* Na2PtH4 (I4/mmm): DFT (PBEsol) G_H 13.33 GPa, Hill-averaged Young's modulus 34.00 GPa, elastic stiffness c11 51.71 GPa, elastic stiffness c12 10.52 GPa, elastic stiffness c13 13.36 GPa
* BN (P-6m2), at 6 GPa: rev-vdW-DF2 G_H 116.3 GPa, Hill-averaged Young's modulus 288.6 GPa, elastic stiffness c11 998.6 GPa, elastic stiffness c12 243.2 GPa, elastic stiffness c13 6.26 GPa; vs observed: BN (cubic, F-43m) at ambient pressure: shear modulus 409 GPa (isotropic average); BN (hexagonal, P63/mmc) at ambient pressure: Young's modulus 33.8 GPa (ceramic, 298 K, hot-pressed, perpendicular to pressing direction)
* B1 NaF: PET-OMAD-S (machine-learned potential) G_H 31.29 GPa, Hill-averaged Young's modulus 76.53 GPa, elastic stiffness c11 97.92 GPa, elastic stiffness c12 20.10 GPa, elastic stiffness c44 27.04 GPa, ν_H 0.223; vs observed: shear modulus 31.4 GPa, Young's modulus 77 GPa (polycrystal, 298 K), C11 97 GPa (cubic, single crystal, 298 K), C12 24 GPa (NaCl type, single crystal, 298 K), C44 28.1 GPa (rocksalt), Poisson's ratio 0.24 (single crystal, 300 K, isotropic average of handbook single-crystal elastic constants)
* Al4As3P (P-43m): GFN1-xTB (tight binding) G_H 30.47 GPa, Hill-averaged Young's modulus 79.72 GPa, highest phonon frequency at q = 0 for the cell used in the calculation 386.7 cm^-1, alloy formation enthalpy from the F-43m parent compounds AlP and AlAs -20.06 meV per atom, ν_H 0.308, calculated Vickers hardness (empirical relation) 4.601 GPa
* MgO (Fm-3m), at 9 GPa: DFT (PBEsol) G_H 144.7 GPa, Hill-averaged Young's modulus 347.5 GPa, elastic stiffness c11 371.7 GPa, elastic stiffness c12 104.5 GPa, elastic stiffness c44 152.6 GPa; vs observed: MgO (cubic, Fm-3m) at ambient pressure: Young's modulus 320 GPa; MgO (periclase, Fm-3m) at ambient pressure: shear modulus 130.8 GPa (298 K), C11 297.8 GPa (single crystal, 298 K), C12 93 GPa (single crystal, 298 K); MgO (rocksalt (cubic periclase), Fm-3m) at ambient pressure: C44 155 GPa (single crystal, 300 K, Brillouin light scattering)
* ScAl2N3 (I-4m2): DFT (PBEsol) G_H 69.59 GPa, Hill-averaged Young's modulus 184.8 GPa, elastic stiffness c11 329.3 GPa, elastic stiffness c12 57.49 GPa, elastic stiffness c13 148.8 GPa
* ZrTaSi2 (R-3m): SevenNet-0 (machine-learned potential) (remark: doubtful: it relaxed to a cell whose proportions differ from the given one's by over 8%) G_H 40.15 GPa, Hill-averaged Young's modulus 110.5 GPa, elastic stiffness c11 212.6 GPa, elastic stiffness c12 96.98 GPa, elastic stiffness c13 139.7 GPa, elastic stiffness c33 165.9 GPa
* Ru2RhPt (P4mm): PET-MAD-S 1.6 (machine-learned potential) G_H 140.1 GPa, Hill-averaged Young's modulus 355.9 GPa, elastic stiffness c11 492.6 GPa, elastic stiffness c12 107.8 GPa, elastic stiffness c13 181.7 GPa, elastic stiffness c33 396.2 GPa
* wurtzite SiC, +1.5% (0001) biaxial strain: DFT (PBEsol) G_H 179.9 GPa, Hill-averaged Young's modulus 414.8 GPa, elastic stiffness c11 462.7 GPa, elastic stiffness c12 83.67 GPa, elastic stiffness c13 45.51 GPa; vs observed: unstrained SiC (phase not stated): shear modulus 179 GPa (298 K); unstrained SiC (α, P63mc): Young's modulus 410 GPa (ceramic of density 3.10 g/cm3)
* dhcp Ag: EAM (force field) G_H 29.77 GPa, Hill-averaged Young's modulus 81.54 GPa, elastic stiffness c11 150.6 GPa, elastic stiffness c12 92.61 GPa, elastic stiffness c13 70.55 GPa, elastic stiffness c33 168.3 GPa; vs observed: Ag (fcc, Fm-3m): shear modulus 30.3 GPa, Young's modulus 76 GPa (annealed)
* Rb3AgBr4 (Pm-3m): PET-OMAD-S (machine-learned potential) G_H 8.30 GPa, Hill-averaged Young's modulus 22.08 GPa, highest phonon frequency at q = 0 for the cell used in the calculation 124.3 cm^-1, ν_H 0.330, longitudinal acoustic velocity (polycrystalline average) 2.853 km s⁻¹, polycrystalline shear wave velocity 1.438 km s⁻¹
* 3R-CuInO2: DFT (PBEsol) G_H 36.56 GPa, Hill-averaged Young's modulus 100.6 GPa, elastic stiffness c11 178.4 GPa, elastic stiffness c12 79.28 GPa, elastic stiffness c13 108.8 GPa, elastic stiffness c33 336.5 GPa
* AuPd2In (P-3m1): DFT (PBEsol) G_H 31.52 GPa, Hill-averaged Young's modulus 88.16 GPa, elastic stiffness c11 151.0 GPa, elastic stiffness c12 123.2 GPa, elastic stiffness c13 135.3 GPa, elastic stiffness c33 280.1 GPa
* Ti3AlB (Pm-3m): PET-OMAD-S (machine-learned potential) G_H 85.92 GPa, Hill-averaged Young's modulus 211.2 GPa, elastic stiffness c11 293.5 GPa, elastic stiffness c12 48.09 GPa, elastic stiffness c44 67.46 GPa, ν_H 0.229
* orthorhombic SiS2, +1.2% axial strain in the [100] direction: PBE+D3(BJ) G_H 7.87 GPa, Hill-averaged Young's modulus 20.47 GPa, total energy per atom referenced to zero strain 0.017 meV per atom, uniaxial tensile stress (negative in compression) 0.072 GPa, ν_H 0.300
* rock-salt BaSe: DFT (PBEsol) G_H 22.78 GPa, Hill-averaged Young's modulus 57.51 GPa, elastic stiffness c11 93.66 GPa, elastic stiffness c12 13.69 GPa, elastic stiffness c44 15.34 GPa, ν_H 0.262
* HgZn2S3 (I-4m2): PET-OMat-S (machine-learned potential) G_H 26.21 GPa, Hill-averaged Young's modulus 68.74 GPa, elastic stiffness c11 101.1 GPa, elastic stiffness c12 28.55 GPa, elastic stiffness c13 50.80 GPa, elastic stiffness c33 85.28 GPa
* ZrWC2 (P-6m2): PET-OMAD-S (machine-learned potential) G_H 160.8 GPa, Hill-averaged Young's modulus 405.4 GPa, elastic stiffness c11 507.9 GPa, elastic stiffness c12 160.9 GPa, elastic stiffness c13 165.5 GPa, elastic stiffness c33 541.0 GPa
* Ca6AsP2I3 (C2/m): PET-OMAD-S (machine-learned potential) G_H 20.45 GPa, Hill-averaged Young's modulus 50.65 GPa, highest phonon frequency at q = 0 for the cell used in the calculation 268.6 cm^-1, alloy formation enthalpy from the R-3m parent compounds Ca2PI and Ca2AsI 0.242 meV per atom, ν_H 0.238, longitudinal acoustic velocity (polycrystalline average) 4.053 km s⁻¹
* cubic Mg2Ge: DFT (PBEsol) G_H 42.77 GPa, Hill-averaged Young's modulus 101.0 GPa, elastic stiffness c11 111.8 GPa, elastic stiffness c12 23.11 GPa, elastic stiffness c44 41.77 GPa, ν_H 0.180; vs observed: shear modulus 46.8 GPa (Voigt average from measured stiffnesses), C11 117.9 GPa, C12 23 GPa, C44 46.5 GPa
* Cu3InGa2O6 (C2/m): DFT (PBEsol) G_H 52.37 GPa, Hill-averaged Young's modulus 141.2 GPa, highest phonon frequency at q = 0 for the cell used in the calculation 690.4 cm^-1, alloy formation enthalpy from the R-3m parent compounds CuGaO2 and CuInO2 15.52 meV per atom, ν_H 0.348, longitudinal acoustic velocity (polycrystalline average) 5.945 km s⁻¹
* SnPbTe2 (P4/mmm): DFT (PBEsol) G_H 29.07 GPa, Hill-averaged Young's modulus 72.23 GPa, highest phonon frequency at q = 0 for the cell used in the calculation 91.57 cm^-1, alloy formation enthalpy from the Fm-3m parent compounds PbTe and SnTe 6.880 meV per atom, ν_H 0.242, longitudinal acoustic velocity (polycrystalline average) 3.379 km s⁻¹
* cubic perovskite BaSnO3, at 5 GPa: PET-OMAD-S (machine-learned potential) G_H 104.0 GPa, Hill-averaged Young's modulus 260.0 GPa, elastic stiffness c11 321.6 GPa, elastic stiffness c12 99.14 GPa, elastic stiffness c44 99.44 GPa, ν_H 0.250; vs observed: BaSnO3 (Pm-3m) at ambient pressure: shear modulus 99.9 GPa (polycrystal, 95% dense, ultrasonic pulse-echo); BaSnO3 (cubic, Pm-3m) at ambient pressure: Young's modulus 244 GPa (ceramic), Poisson's ratio 0.22 (ceramic, 298 K, about 95% dense, derived from measured E and G)
* antifluorite K2S: DFT-LDA G_H 10.64 GPa, Hill-averaged Young's modulus 27.76 GPa, elastic stiffness c11 39.71 GPa, elastic stiffness c12 15.60 GPa, elastic stiffness c44 9.79 GPa, highest phonon frequency at q = 0 for the cell used in the calculation 196.5 cm^-1